Compound	Symmetry	System	Theory	Remark	Result	expt.
ZnIn2S4	P63mc	-3% uniaxial strain along [1-100]	PET-OMat-S+D3(BJ) (machine-learned potential)	-	volume 22.5 Å³ per atom	unstrained ZnIn2S4 (P63mc): volume 22.63 Å³/atom (diffraction)
cubic Rh2CaO4	#227	under uniaxial strain of +4.5% in the [111] direction	DFT (PBE)	-	uniaxial stress, positive in tension 7.011 GPa	-
trigonal Ag3BrI2	#164	-	WC	-	computed smallest direct gap 1.062 eV	-
MoSeTe	R3m	+2.25% shear strain between [1-100] and [11-20]	vdW-DF2	-	lowest optical phonon at the zone centre (negative if imaginary) 120.7 cm⁻¹	-
orthorhombic GaAlCu2O4	#44	-	DFT (r2SCAN)	-	volume 10.4 Å³ per atom	-
monoclinic MoZrTi2C4	#12	(001) plane strained biaxially by +2.25%, remaining dimensions unchanged	DFT (PBEsol)	-	density of states within about 0.2 eV of the Fermi level 0.352 states/eV per atom; energy relative to the unstrained cell 20.41 meV/atom; mean in-plane stress, positive in tension 13.94 GPa	-
trigonal Au3KO2	#164	-	DFT (PBE)	-	computed band gap 1.74 eV	-
Nb3MoS8	R3m	-	DFT (LDA)	doubtful: it includes the strain energy of another functional's geometry	formation energy -1.20 eV per atom	-
monoclinic Sn3SiGe4	#8	under uniaxial strain of -2.25% in the [010] direction	DFT (PBEsol)	-	volume 26.5 Å³ per atom	-
hexagonal MoW4NbC6	#187	-	PET-MAD-S 1.6 (machine-learned potential)	-	lowest optical phonon at the zone centre (negative if imaginary) 64.15 cm⁻¹	-
rhombohedral SiGe	#166	biaxial ε_∥ = -2%, (0001) plane	Tersoff (force field)	-	volume 20.6 Å³ per atom	-
trigonal AlInSb2	#156	-	DFT (PBE)	-	volume 33.2 Å³ per atom	-